{"compound": "PtCo3Ge2Si2", "space_group": "Pm", "system": "-2% uniaxial strain along [001]", "method": "WC", "density of states within about 0.2 eV of the Fermi level [states/eV per atom]": 0.467}
{"compound": "2H-AgGaO2", "system": "-3.6% biaxial strain in the (0001) plane", "method": "GW (G0W0 from PBE)", "theoretical smallest direct gap [eV]": 2.700, "experiment": "unstrained AgGaO2 (Pna21): band gap = 2.2 eV (powder)"}
{"compound": "NbPCl", "space_group": "P-6m2", "method": "PBE+D3(BJ)", "lattice constant a [Å]": 3.164, "lattice constant c [Å]": 12.37, "density [g/cm³]": 4.936, "mean distance to the nearest neighbour [Å]": 2.520}
{"compound": "ordered MoS0.5Se1.5", "space_group": "P-3m1", "system": "P-3m1 order with 5% unlike pairs", "method": "rev-vdW-DF2", "remark": "doubtful: it includes the strain energy of another functional's geometry", "energy relative to the P3m1 order [meV/atom]": 1.484}
{"compound": "In3Ag5O4", "space_group": "C2/m", "method": "PBE", "formation energy [eV per atom]": -0.26}
{"compound": "InOF", "space_group": "Fddd", "method": "PBE", "lattice constant a [Å]": 7.170, "lattice constant b [Å]": 8.503, "lattice constant c [Å]": 10.36, "density [g/cm³]": 6.303, "mean distance to the nearest neighbour [Å]": 2.170, "experiment": "a = 7.039, b = 8.356, c = 10.186 Å (diffraction, on the paper's own axes), density = 6.6 g/cm³"}
{"compound": "FeB-type MnB", "space_group": "Pnma", "method": "PBEsol", "density [g/cm³]": 6.765, "mean distance to the nearest neighbour [Å]": 1.969, "lattice constant a [Å]": 5.360, "lattice constant b [Å]": 2.962, "lattice constant c [Å]": 4.067, "mean distance from the Mn site to its 7 nearest neighbours [Å]": 2.153, "experiment": "density = 6.32 g/cm³ (X-ray), a = 5.563, b = 2.977, c = 4.147 Å (300 K, diffraction, on the paper's own axes)"}
{"compound": "Ba2NbSnO6", "space_group": "I4/m", "method": "TPSS", "remark": "doubtful: it includes the strain energy of another functional's geometry", "formation energy [eV per atom]": -2.51}
{"compound": "GaAlAsSb", "space_group": "Pm", "method": "PBE", "theoretical band gap [eV]": 0.00}
{"compound": "Cd3S2Se", "space_group": "Cm", "method": "MACE-MPA-0 (machine-learned potential)", "formation energy [eV per atom]": -0.64}
{"compound": "Al3AsSb2", "space_group": "I-4m2", "method": "PBE0", "theoretical smallest direct gap [eV]": 2.268}
{"compound": "Cu2SnS3", "space_group": "Cm", "system": "Cm order", "method": "PBEsol", "remark": "doubtful: it includes the strain energy of another functional's geometry", "energy relative to the Cc order [meV/atom]": 57.83}
{"compound": "HfGeO4", "space_group": "P-421m", "method": "WC", "hole mass (harmonic mean over directions) [m_e]": 1.916}
{"compound": "W5Mo2", "space_group": "C2/m", "system": "-1.6% biaxial strain in the (010) plane", "method": "PBE", "volume [Å³ per atom]": 15.8}
{"compound": "AlNbO4", "space_group": "Pbcn", "system": "+1.2% biaxial strain in the (001) plane", "method": "SevenNet-0 (machine-learned potential)", "energy relative to the unstrained cell [meV/atom]": 3.232, "mean in-plane stress, positive in tension [GPa]": 4.105}
{"compound": "EuGe2", "space_group": "P6/mmm", "method": "PBE", "net magnetic moment [μB per atom]": 2.29}
{"compound": "ilmenite-type LiNbO3", "method": "LDA", "hole mass (harmonic mean over directions) [m_e]": 1.726}
{"compound": "ordered InSe0.5S0.5", "space_group": "P3m1", "method": "HSE06", "theoretical smallest direct gap [eV]": 1.331}
{"compound": "wurtzite BeS", "space_group": "P63mc", "system": "at 10 GPa", "method": "PBE", "lowest optical phonon at the zone centre (negative if imaginary) [cm⁻¹]": 157.6, "mean electronic relative permittivity": 5.429}
{"compound": "Ca2Hf2SiCl5", "space_group": "Immm", "method": "vdW-DF2", "formation energy [eV per atom]": -1.78}
{"compound": "K3NbO8", "space_group": "I-42m", "system": "+3.6% biaxial strain in the (100) plane", "method": "r²SCAN", "theoretical band gap [eV]": 3.30}
{"compound": "Pb2HfTiO6", "space_group": "Fm-3m", "method": "PBEsol", "remark": "without LO-TO splitting", "highest zone-center phonon frequency [cm⁻¹]": 826}
{"compound": "CoPd3Ge2", "space_group": "Amm2", "method": "RPBE", "density of states within about 0.2 eV of the Fermi level [states/eV per atom]": 0.886, "spin polarisation near the Fermi level [%]": -50.57, "largest spin moment on one atom [μB]": 1.503}
{"compound": "zinc-blende CdTe", "system": "+3% biaxial strain in the (111) plane", "method": "PET-MAD-S 1.6+D3(BJ) (machine-learned potential)", "volume [Å³ per atom]": 35.7, "experiment": "unstrained CdTe (F-43m): volume = 34.01 Å³/atom (diffraction)"}